Calculated properties

PBEsol run on TaWSi4, (010) thin film, thickness ≈ 8 Å, indexed as {001} in the underlying tetragonal cell finished: work function = 4.30 eV
PBE run on CdMn3Te4(10-10) slab (#164), 11.0 Å slab (remark: not the ground state) finished: surface energy σ = 0.32 J m⁻²
PET-OMat-S (machine-learned potential) run on Sn2GeSi3N8 (#6) finished: arithmetic mean of the Voigt and Reuss shear moduli = 61.72 GPa, Hill Young's modulus E_H = 160.4 GPa
PBE run on Fe2CoPt2Ni3 (#12) finished: unit cell dimension a = 8.986 Å, length of lattice vector b = 5.278 Å, unit-cell edge length c = 5.170 Å, cell angle beta (conventional cell) = 125.0 deg
HSE06 run on Ge-III(001) slab, H-terminated 7.2 Å slab finished: ionization energy = 5.52 eV
LDA run on Nb4TaC2N3 (#6) finished: calculated band gap = 0.00 eV
r²SCAN run on LaSb2As3 (#38), Sn-for-As substitution (Sn_As) (next to 6 Sb), doped with 16.7% tin, biaxially strained by +1.5% in the ordered crystal's own (10-10) plane finished: density of states N(E) averaged over approximately E_F ± 0.4 eV = 0.395 states/eV per atom
PBEsol run on Ni8CO (#123), neutral B at an interstitial site (B_i), 40-atom host supercell (remark: doubtful) finished: density of states N(E) averaged over approximately E_F ± 0.4 eV = 1.149 states/eV per atom, spin polarisation of the electronic states near the Fermi level = -35.36 %
HSE06@PBE run on In3GaTe4 (#6), 2D sheet, layer count 2 finished: calculated direct band gap = 1.484 eV
PBE run on CrB-type ZrSi(001) slab, 17.0 Å slab finished: work function = 3.54 eV
PBE+D3(BJ) run on RbNaHI (P4mm), (110) surface, 6.1 Å film finished: calculated direct band gap = 3.248 eV
PBEsol run on SrTa3C6 (#160) (remark: doubtful: it includes the strain energy of another functional's geometry) finished: formation energy from the elements = 0.16 eV per atom
PBEsol run on GaAl7 (#65), Si-for-Ga substitution (Si_Ga), 1 in every 4 substituted finished: density of states N(E) averaged over approximately E_F ± 0.4 eV = 0.384 states/eV per atom
WC run on FePtNi (#156), Cu-for-Pt substitution (Cu_Pt), x_Cu = 25% finished: density of states N(E) averaged over approximately E_F ± 0.4 eV = 0.970 states/eV per atom, spin polarisation of the electronic states near the Fermi level = -45.36 %, net spin magnetisation per cell = 13.9 μ_B, largest local magnetic moment (spin contribution) = 2.717 μ_B
PBE run on ZrSe2 (#29) (remark: doubtful: it includes the strain energy of another functional's geometry) finished: formation energy from the elements = -1.21 eV per atom
r²SCAN run on ferroelectric LiTaO3(11-20) slab, 5.1 Å slab finished: electron affinity = 2.15 eV
PBE run on In2GaAlN4 (#6) (remark: doubtful) finished: low-frequency dielectric constant = 13.2
PBE run on ZrTaNbN3 (#8) finished: average volume per atom = 11.2 Å^3/atom
PBE run on fcc Ti finished: unit cell dimension a = 4.105 Å, ρ = 4.598 g/cm³, mean nearest-neighbour distance = 2.902 Å, minimum interatomic distance = 2.902 Å; vs experimental value: Ti (P63/mmc): density 4540 kg/m³ (at STP); Ti (fcc, Fm-3m): a = 4.116 Å (film, nanostructure, nanocrystalline, ECR plasma sputtered on NaCl, X-ray and electron diffraction)
PBEsol run on ScAl2Ga3As6 (#157), Ti-for-Al substitution (Ti_Al), 1 in every 6 substituted (remark: doubtful) finished: substitution energy = 0.79 eV
HSE06@PBE run on CaHfO2F2 (R3m), (11-20) surface, 5.5 Å film finished: electron affinity = 2.09 eV
r²SCAN run on SiGe (R-3m), (0001) surface, 19.4 Å film, hydrogen-capped finished: ionization energy = 4.72 eV
PET-OMAD-S (machine-learned potential) run on TiNb2Mo4 (Cm), Sn substituting for Nb (14-fold site), 1 in 8 finished: substitution energy = -0.30 eV
SevenNet-0+D3(BJ) (machine-learned potential) run on MgZn5O6 (P3m1), neutral Mg-on-Zn antisite (site 5 of 5), 36-atom cell, from the pure elements finished: formation energy E_f = -2.52 eV
HSE06@PBE run on thortveitite-type Mg2As2O7(110) slab, 10.2 Å slab finished: calculated direct band gap = 5.457 eV
r²SCAN+rVV10 run on VNbO4(110) slab (#109), 9.4 Å slab finished: magnetization M = 0.33 μB/atom
PBE run on LaO (#216) (remark: doubtful) finished: density of states N(E) averaged over approximately E_F ± 0.4 eV = 1.300 states/eV per atom
PBEsol run on Y2CoAgSb2 (#160) finished: formation energy from the elements = -0.71 eV per atom
HSE06@PBE run on SiGeN2O(100) slab (#4), 4.8 Å slab finished: calculated direct band gap = 4.482 eV
PET-OMAD-S (machine-learned potential) run on TaNb3C2N2 (#139) finished: arithmetic mean of the Voigt and Reuss shear moduli = 156.6 GPa, Hill Young's modulus E_H = 401.1 GPa, highest zone-center phonon frequency of the computed cell = 598.4 cm⁻¹, mixing energy relative to Nb2CN and Ta2CN in the P4/mmm structure = 0.783 meV atom⁻¹, Poisson's ratio (Hill) = 0.280, longitudinal wave speed c_L in a polycrystal = 7.201 km/s
PBE run on W(111) slab, 15.6 Å slab finished: calculated band gap = 0.00 eV; vs experimental value: bulk W (Im-3m): band gap 0 eV (a metal, no gap)
HSE06+D4 run on SrCaSbI(110) slab (#123), 16.5 Å slab finished: calculated direct band gap = 0.761 eV